Calculated properties

W₂MoSi₆ in C222 by MACE-MPA-0 (machine-learned potential) -> cell volume per atom 13.4 Å³ per atom
ordered Al₀.₅Ga₀.₅N in Cm, neutral interstitial hydrogen (Hᵢ), (11-20)-oriented, in-plane biaxial strain of -1%, supercell size 32 atoms by r²SCAN+D4 -> M_tot per cell 0.997 Bohr magnetons, highest spin moment of any atom 0.093 Bohr magnetons
Mg₃La in Fm-3m, calcium dopant on a lanthanum site (Ca(La)), 1/8 substitution by r²SCAN (remark: doubtful) -> electronic DOS in a window of about ±0.4 eV centered on the Fermi energy 0.442 states/eV per atom
YScTa2O8 in P2, neutral Ta vacancy (site 2 of 2), 24-atom cell, from the pure elements by GGA-PBE (remark: doubtful: it includes the strain energy of another functional's geometry) -> defect formation enthalpy ΔH_f 17.29 eV
Al₃AsSb₂ in P3m1, neutral aluminum antisite on the antimony site (Al(Sb)) (site 1 of 4), 48-atom supercell, referenced to the pure elements by WC (remark: doubtful: it includes the strain energy of another functional's geometry) -> defect formation enthalpy ΔH_f 2.09 eV
Li₃Sb (trilithium antimonide) in Pm-3m, neutral lithium vacancy (V(Li)) (site 1 of 2), 32 atoms/cell by r²SCAN -> electronic DOS in a window of about ±0.4 eV centered on the Fermi energy 0.407 states/eV per atom
Co₃NiSi₈ in Pm-3m by GFN1-xTB (tight binding) -> bulk modulus B 145 GPa
CsCl-type LiAg in Pm-3m, (110) surface, 11.1 Å film by DFT-LDA -> electronic DOS in a window of about ±0.2 eV centered on the Fermi energy 0.307 states/eV per atom
TlAlPAs in P3m1, (11-20) surface, 6.2 Å film by r²SCAN -> theoretical min. direct gap 1.080 eV
LaTaO4 in Cmc21, (010) surface, 7.5 Å film by GGA-PBE -> electron affinity 3.06 eV
Ag₂PdO₂ in Immm by GGA-PBE -> cell volume per atom 14.3 Å³ per atom; vs experimental value: volume 13.56 Å³/atom (diffraction)
Ba₂TiRuO₆ in P4/mmm by LDA (VWN) -> electronic DOS in a window of about ±0.4 eV centered on the Fermi energy 0.356 states/eV per atom, highest spin moment of any atom 0.000 Bohr magnetons
ordered In₀.₅Sc₀.₅N in Pna2₁, (010) surface, 7.0 Å thick layer by GGA-PBEsol -> mean nearest-neighbour distance 2.045 Å, separation of the film's two opposite outermost atomic planes 5.332 Å, smallest interatomic separation 1.993 Å
akimotoite (MgSiO3) in R-3, (10-11) surface, 7.8 Å film by DFT-LDA -> theoretical band-gap energy 3.31 eV; vs experimental value: bulk MgSiO3 (enstatite, Pbca): band gap 8.8 eV (300 K, normal-incidence specular reflectance)
ordered MgGa₀.₅Al₁.₅O₄ in C2/m, indium dopant on a magnesium site (In(Mg)), 1/4 substitution by GGA-PBE -> unit-cell parameter a 10.10 Å, unit cell dimension b 5.864 Å, unit-cell edge length c 5.923 Å, average distance from the impurity site to the 6 nearest atoms 2.173 Å, volumetric strain based on volume per atom 5.045 %
Ca₂N (calcium subnitride), (11-20) film, thickness ≈ 9 Å, Sr substituted for the outermost Ca by GGA-PBEsol -> electronic DOS in a window of about ±0.2 eV centered on the Fermi energy 0.378 states/eV per atom